Simulation summary

| compound | symmetry | system | method | remark | result | lab value |
|---|---|---|---|---|---|---|
| MgCd₂Hg₂Te₅ | #119 | +2% uniaxial strain along [001], other dimensions held | PBEsol | - | calculated min. direct gap 0.154 eV | - |
| CuAlTe₂ (copper aluminium ditelluride) | #160 | - | PBEsol | - | formation energy from the elements -0.23 eV atom⁻¹ | - |
| Ta5Sn | Cmmm | - | PET-MAD-S 1.6 (machine-learned potential) | - | Voigt–Reuss–Hill shear modulus 45.65 GPa; Young's modulus (Voigt–Reuss–Hill average) 125.1 GPa; Voigt-Reuss-Hill Poisson ratio ν_VRH 0.370; polycrystalline longitudinal elastic wave velocity v_l 3.791 km/s; speed of sound (shear waves, polycrystal) 1.721 km/s; Θ_D (elastic) 218.9 K | - |
| Zr3Ta4C7 | R3m | - | LAK | doubtful: it includes the strain energy of another functional's geometry | formation energy from the elements -0.82 eV atom⁻¹ | - |
| Ni₆BBi₂ | #225 | +1% uniaxial strain along [110], other dimensions held | r²SCAN | - | density of states within about 0.2 eV of the Fermi energy 0.800 states/eV per atom; energy relative to the unstrained structure 0.600 meV/atom; tension-positive uniaxial stress 1.637 GPa | - |
| FePO₄ (ferric orthophosphate) | #88 | at 6 GPa | HSE06 | - | calculated E_gap 3.27 eV | - |
| PdPb4 | Ccce | - | MACE-MPA-0 (machine-learned potential) | - | lowest ω_opt(Γ) (< 0 if imaginary) 26.75 cm^-1 | - |
| Cd₃Zn₄Te₇ | #8 | - | BEEF-vdW | - | conduction-band effective mass 0.07 m_0 | - |
| Fe₃Sn | #194 | +0.5% uniaxial strain along [1-100] | AM05 | - | net magnetic moment μ 1.65 μ_B/atom | unstrained Fe3Sn (P63/mmc): saturation moment per atom 1.7 μB (single crystal, 2 K, SQUID magnetometry) |
| W2AuSe4 | Fd-3m | - | HSE06 | doubtful: the cells may be in different spin or electronic states, so their differences needn't come from the stated change | density of states within about 0.4 eV of the Fermi energy 0.603 states/eV per atom | - |
| Fe₃PtNi₂ | #156 | - | r²SCAN | - | net magnetic moment μ 1.74 μ_B/atom | - |
| Fe₅Ga₂Si | #139 | +1.5% biaxial strain in the (001) plane | TM | - | density of states within about 0.2 eV of the Fermi energy 0.610 states/eV per atom; spin polarization near the Fermi level 64.61 %; highest spin moment of any atom 2.115 Bohr magnetons | - |
| HfSi6C7 | Imm2 | - | evGW0@r2SCAN | - | calculated E_gap 1.57 eV | - |
| Zr₄RhCu | #65 | - | LDA | doubtful: it includes the strain energy of another functional's geometry | formation energy from the elements -0.33 eV atom⁻¹ | - |
| Ta₂Co₃NiSi₆ | #160 | at 9 GPa | MS0 | - | calculated E_gap 0.00 eV | - |
| Tl₂LiTiCl₆ | #164 | - | PBEsol+DMFT | - | calculated E_gap 0.74 eV | - |
| YZnIn | #187 | - | AM05 | doubtful: it includes the strain energy of another functional's geometry | formation energy from the elements -0.48 eV atom⁻¹ | - |
| MgSc₃Ru₆Ni₂ | #160 | on the lattice of YSc3Ru6Ni2 | PBEsol | - | density of states within about 0.4 eV of the Fermi energy 0.891 states/eV per atom | - |
| Rh4CoPtAl6 | P4/mmm | - | AM05 | - | net magnetic moment μ 0.01 μ_B/atom | - |
| Fe₂PdPt₆ | #12 | - | EAM (force field) | - | bulk modulus K 274 GPa | - |
| CO₂ (carbon dioxide) | #15 | at 3 GPa | r2SCAN+D3(BJ) | - | conduction-band effective mass 0.68 m_0 | - |
| AuCu₅Sn₆ | #12 | +4.5% shear strain between [001] and [010] | PET-MAD-S 1.6 (machine-learned potential) | - | energy relative to the unstrained structure 2.688 meV/atom; τ 0.976 GPa | - |
| PtNiAl₂ | #123 | - | LDA | doubtful: it includes the strain energy of another functional's geometry | energy difference ΔE with respect to the Fm-3m phase 17.58 meV/atom | - |
| MnCoSb₃ | #65 | - | r2SCAN+rVV10 | - | density of states within about 0.2 eV of the Fermi energy 0.479 states/eV per atom; spin polarization near the Fermi level 5.58 %; highest spin moment of any atom 3.906 Bohr magnetons | - |